## Rb2TlInBr4 (space group P2/m)
rMS-RPBEl results
remark: doubtful
directional harmonic mean hole mass ⟨1/mh*⟩⁻¹: 3.196 m0

## GaAsSiSe (space group P3m1)
r²SCAN+rVV10 results
directional harmonic mean hole mass ⟨1/mh*⟩⁻¹: 0.296 m0

## wurtzite InN (space group P63mc), -2.4% uniaxial deformation along [11-20]
HSE06 hybrid DFT results
volume: 15 Å³ per atom
observed: unstrained InN (P63mc): volume = 15.39 Å³/atom (diffraction)

## CaZn2As2 (space group P-3m1)
DFT-LDA results
calculated direct gap Eg,dir: 0.357 eV

## CdHfSb (space group P4/nmm), in the ZnHfSb lattice
PET-OMat-S (machine-learned potential) results
remark: without LO-TO splitting
highest optical phonon frequency at Γ: 203 cm⁻¹

## HfPt2 (space group Cmcm)
DFT (PBEsol) results
ΔHf: -1.0 eV per atom

## Au3Ag (space group Pmm2)
HSE06 hybrid DFT results
volume: 18 Å³ per atom

## MgBi2Te4 (space group R-3m)
rVV10 results
remark: without LO-TO splitting
highest optical phonon frequency at Γ: 190 cm⁻¹

## TaO2F (space group Imma)
vdW-DF-C09 results
calculated direct gap Eg,dir: 2.361 eV
observed: TaO2F (perovskite-type with empty A site, Pm-3m): band gap = 4.1 eV (powder, diffuse reflectance)

## GdTaO4 (space group P2/c), shear strain of +4.5% between the [010] and [100] directions
r2SCAN meta-GGA results
wavenumber of the lowest-lying optical phonon at the Brillouin zone centre (negative if imaginary): 105.0 cm⁻¹

## Cs2ZnGeTe4 (space group I-42m)
DFT (PBEsol) results
wavenumber of the lowest-lying optical phonon at the Brillouin zone centre (negative if imaginary): 36.59 cm⁻¹

## Mg3Hf3NiPd5 (space group Cmm2)
optB88-vdW results
DOS within ~0.4 eV of EF: 0.595 states/eV per atom

## Co2NiMgN (space group P4/mmm)
r2SCAN meta-GGA results
DOS within ~0.2 eV of EF: 0.366 states/eV per atom
spin polarization P close to the Fermi level: -70.46 %
largest local spin magnetic moment μ_spin: 1.473 μ_B

## Li4AuNI2 (space group Immm)
r2SCAN meta-GGA results
ΔHf: -0.9 eV per atom

## ordered MgSe0.5Te0.5 (space group P4/mmm)
r²SCAN0 results
calculated band gap: 2.5 eV

## CsVBr6 (space group C2/m)
DFT (PBEsol) results
calculated band gap: 0.2 eV